First-principles data

DFT (r2SCAN) predicts that Ga2SbAs [Ima2, No. 46] (remark: doubtful: a label or description may not fit the structure that was computed) has an energy relative to the Cmmm ordering of 16.99 meV/atom.
hybrid DFT (HSE06) gives CaMgZn2Se4 [P1, No. 1] (remark: doubtful: a label or description may not fit the structure that was computed) a calculated VBM–CBM gap of 2.5 eV.
DD-PBE0 predicts that CHN [I4mm, No. 107] (at a pressure of 2 GPa) has a calculated VBM–CBM gap of 10.3 eV.
DFT (LDA) gives KOsAlH6 [P312, No. 149] (remark: doubtful: it includes the strain energy of another functional's geometry) a formation energy of -0.4 eV per atom.
hybrid DFT (HSE06) predicts that LuPo [P6_3/mmc, No. 194] has an elastic tensor component C33 of 88.39 GPa, an elastic tensor component C44 of 28.67 GPa, a Poisson's ratio (Voigt–Reuss–Hill average) of 0.292, a longitudinal acoustic velocity (polycrystalline average) of 2.922 km/s, a S-wave velocity of the polycrystalline material of 1.584 km/s and a θD from the mean sound velocity of 168.5 K.
DFT (r2SCAN) predicts that U3ReO12 [Im-3m, No. 229] (+0.75% (110) biaxial strain) has a ⟨σ∥⟩ (tension positive) of 1.671 GPa.
MS-PBEl predicts that PdNiIn4 [P4/mmm, No. 123] has a formation energy of -0.3 eV per atom.
DFT (r2SCAN) gives Ni3Cu5 [P4mm] (+1% uniaxial strain along [110]) an average DOS within approximately ±0.2 eV of the Fermi level of 0.842 states/eV per atom, an E_strain of 0.631 meV/atom and a uniaxial stress (tension positive) of 1.763 GPa.
GW (G₀W₀@PBEsol) gives wurtzite AlP [P63mc] (-1.5% biaxial strain in the (0001) plane) a calculated minimum direct band gap of 3.557 eV. Measurements on unstrained AlP (phase not stated) find a smallest direct gap of 3.62 eV (77 K).
DFT (r2SCAN) gives La2NiCu [Amm2] (+6.75% shear strain between [100] and [001]) an average DOS within approximately ±0.2 eV of the Fermi level of 0.860 states/eV per atom, a mean Fermi speed of 3.269 10⁵ m/s, an E_strain of 4.820 meV/atom and a shear stress of 1.012 GPa.
r²SCAN+rVV10 predicts that PbSnSe2 [P2_1/m, No. 11] (with the lattice vectors of PbSnS2) has a mean distance to the closest neighbouring atom of 2.763 angstrom and an average distance from the Se site to its first coordination shell of 2.874 angstrom.
r²SCAN+D3(BJ) gives Nb2Re2S5Te3 [P3m1, No. 156] an average DOS within approximately ±0.4 eV of the Fermi level of 0.726 states/eV per atom.
MACE-MPA-0 (machine-learned potential) predicts that BaSnZr2O6 [Amm2, No. 38] (remark: without LO-TO splitting) has a top zone-centre optical mode of 693 cm-1.
DFT (r2SCAN) gives In2Ga3P4Sb [Cm, No. 8] ([010] axis strained uniaxially by +1.2%) a d_max from P to its first coordination shell of 2.565 angstrom and an avg. transverse strain εT of -0.289 %.
DD-r²SCANH predicts that Sr2AgO2Br [R-3m, No. 166] has a calculated minimum direct band gap of 5.342 eV and a median optical transition energy E_med of 10.14 eV.
DFT-PBEsol predicts that LuBiO4 [P2_1/c, No. 14] has a bulk modulus of 114 GPa.
DFT (r2SCAN) gives Ta3VN5 [Cm, No. 8] an avg. NN distance at the Ta site (6 neighbors) of 2.131 angstrom.
DFT-PBEsol predicts that orthorhombic LaTaO4 ([100] axis strained uniaxially by +3%) has an average electron effective mass of 1.00 m_e.
PET-MAD-S 1.6 (machine-learned potential) gives MgScCuZn [P-43m] a formation energy of -0.2 eV per atom.
HSE12s+SOC predicts that ScHfAu4Si2 [Amm2, No. 38] (ε_biax = -2.4% in the (001) plane, all other strains zero) has an average DOS within approximately ±0.2 eV of the Fermi level of 0.212 states/eV per atom.
DFT-PBEsol gives LiCd2AlSe4 [I-4, No. 82] a θD from the mean sound velocity of 212.8 K.
MS2 predicts that SnPd2Cu [P4/mmm, No. 123] has an average DOS within approximately ±0.2 eV of the Fermi level of 0.387 states/eV per atom and a mean Fermi speed of 7.021 10⁵ m/s.
DFT-PBEsol predicts that Ca3HgO [Pm-3m, No. 221] has an average DOS within approximately ±0.2 eV of the Fermi level of 0.636 states/eV per atom and an elastic tensor component C44 of 43.98 GPa.
DFT-PBEsol gives SrLaZn2Si2 [P-3m1, No. 164] a volume of 22 A^3/atom.
HSE06+D3 predicts that C13H12Cl2N2OZn [P-1, No. 2] (at a pressure of 2 GPa) has a lattice parameter a of 7.860 angstrom, a length of lattice vector b of 8.379 angstrom, a cell length c of 10.66 angstrom, a mass per unit volume of 1.851 g/cc, a mean distance to the closest neighbouring atom of 1.233 angstrom and a shortest O–neighbor distance in the first coordination shell of 1.328 angstrom. Experimentally, C13H12Cl2N2OZn (P-1) has a = 7.996, b = 9.379, c = 11.06 Å (single crystal, 293 K, single-crystal X-ray diffraction, on the paper's own axes).
PET-OMat-S (machine-learned potential) predicts that alpha-AgSbS2 [C2/c, No. 15] (-1.2% (100) biaxial strain) has an E_strain of 0.700 meV/atom and a ⟨σ∥⟩ (tension positive) of -0.378 GPa.
DFT (r2SCAN) predicts that RePt6Zn [P4/mmm] has a formation energy of -0.2 eV per atom.
DFT (r2SCAN) predicts that TaRu2Ni3Al4 [P4mm, No. 99] has a volume of 13 A^3/atom.
hybrid DFT (HSE06) gives AgBiTe2 [I-42d, No. 122] a formation energy of -0.1 eV per atom.
DFT-PBEsol predicts that PNO [I2_12_12_1, No. 24] has a bulk modulus of 49 GPa. Measurements on PNO (cristobalite-type, I-42d) find a bulk modulus of 59.8 GPa (single crystal, 298 K, fourth-order Birch-Murnaghan fit to 55 GPa, single-crystal X-ray diffraction).
PET-OMAD-S (machine-learned potential) predicts that Ca2LaCuSe4 [Cmmm, No. 65] has a volume of 24 A^3/atom.
SevenNet-l3i5 (machine-learned potential) gives Ce2FeO4 [I4/mmm] (remark: doubtful: it relaxed to a cell whose proportions differ from the given one's by over 8%; without LO-TO splitting) a top zone-centre optical mode of 574 cm-1.